First-principles data

LDA run on Cu2MgSiS4 (Pmn21) finished: volume = 17.8 Å^3/atom; vs observed: volume = 18.83 Å³/atom (293 K, diffraction)
PBE+U run on K₂WO₄ (potassium orthotungstate) (C2/m) finished: calculated smallest direct gap = 4.60 eV